According to DFT-PBE, ordered KCl0.6Br0.4 [No. 12] has an aggregate shear-wave velocity V_S of 1.961 km s⁻¹ and an elastic Debye temperature θ_D of 200.2 K. According to HSEsol, a (100) slab of ordered Hf0.5Ti0.5O2 (thickness ≈ 12 Å, indices referred to the ordered cell, Se substituted for the outermost O) has an electron affinity of 4.27 eV. According to PBE+D3, Ag substituting for Ge in rutile GeO2 [P42/mnm] (under -2% of biaxial strain in the (001) plane, 1 in 8) has a theoretical energy gap between occupied and unoccupied states of 0.000 eV. At the DFT-r2SCAN level, the ordered Cd0.25Zn0.75O(11-20) surface [No. 156] (d_slab = 4.9 Å) shows an electron affinity of 4.38 eV. According to DFT-PBEsol, a substitutional Mo impurity at the Nb site (Mo_Nb) in NbC [No. 139] ((001)-oriented, in-plane biaxial strain of -0.8%, 1 of 16 sites doped) has an electronic DOS in a window of about ±0.4 eV centered on the Fermi energy of 0.363 states/eV per atom. At the DFT-PBEsol level, D0a NbNi3 shows a formation energy from the elements of -0.34 eV/atom. In experiments on NbNi3 (Pmmn), the formation enthalpy is -0.33 eV per atom (give or take 0.049, by calorimetry). At the CHGNet 0.3.0 (machine-learned potential) level, a nanosheet of GaTe shows an average in-plane Young's modulus of the sheet of 15.72 N/m. According to PW91, ordered Cd0.8Zn0.2Se0.6S0.4 [No. 8] has a V/N of 27.2 Å^3/atom. At the DFT-r2SCAN level, a substitutional As impurity at the Ge site (As_Ge) in TaGe2 [No. 153] (substituted fraction x = 1/18) shows an electronic DOS in a window of about ±0.4 eV centered on the Fermi energy of 0.301 states/eV per atom. At the DFT-PBE level, the PtAl4(1 1 0) surface [No. 87] (d_slab = 4.4 Å) shows a work function φ of 4.47 eV. At the r²SCAN+D3(BJ) level, a (001) slab of CaSi (approximately 8 Å thick) shows a work function φ of 3.54 eV. According to PET-OMat-S (machine-learned potential), Nb2C [No. 164] has a V/N of 14.3 Å^3/atom. At the PBE+D4 level, a neutral Si antisite on the C site (Si_C) (site 1 of 3) in C3Si3N8 [No. 6] (42-atom supercell, elemental reference states) (remark: doubtful: it includes the strain energy of another functional's geometry) shows an E_f of -4.15 eV. According to PBE+D3(BJ), a neutral Se antisite on the S site (Se_S) in ordered ZnS0.5Se0.5 [No. 160] (periodic cell with 28 atoms) has a theoretical maximum gap around the Fermi energy of 1.339 eV and a theoretical energy gap between occupied and unoccupied states of 1.339 eV. According to r²SCAN+D3(BJ), a nanosheet of WMo2S3Se3 [No. 8] (1 layer thick) has a formation energy from the elements of -0.78 eV/atom. At the LDA (VWN) level, Nb2VCN2 [No. 139] shows an electronic DOS in a window of about ±0.4 eV centered on the Fermi energy of 0.556 states/eV per atom. According to r²SCAN+rVV10, a nanosheet of MoSeTe [No. 186] (1 layer thick) has a cleavage energy of 0.39 J/m^2. According to DFT-PBE, the Zr3CN2(0 0 1) surface [No. 71] (d_slab = 19.5 Å) has an electronic DOS in a window of about ±0.2 eV centered on the Fermi energy of 0.299 states/eV per atom. According to DFT (LDA), the monoclinic CoGe(1 0 0) surface [No. 12] (d_slab = 5.8 Å) (remark: doubtful: the average over energy may be far from the value at the Fermi level itself, and can even change the other way) has an electronic DOS in a window of about ±0.2 eV centered on the Fermi energy of 0.887 states/eV per atom. According to WC, the beta-BiF3(1 0 0) surface (d_slab = 9.8 Å) has a VBM depth below vacuum of 7.33 eV. According to DFT-r2SCAN, a (001) slab of CoPt (~9 Å slab cut parallel to {311} of the cubic parent structure, with Ir occupying the outermost Pt sites) has a work function φ of 5.10 eV. At the MACE-MPA-0 (machine-learned potential) level, HfAl4NbC6 [No. 12] shows an aggregate shear-wave velocity V_S of 3.555 km s⁻¹ and an elastic Debye temperature θ_D of 535.0 K. At the DFT (LDA) level, YGaO3 [R32] shows a V/N of 11.7 Å^3/atom. At the PET-OMAD-S (machine-learned potential) level, Pd2Pt2Cd8Mg3Zn [Fmm2] shows a B_0 of 98 GPa.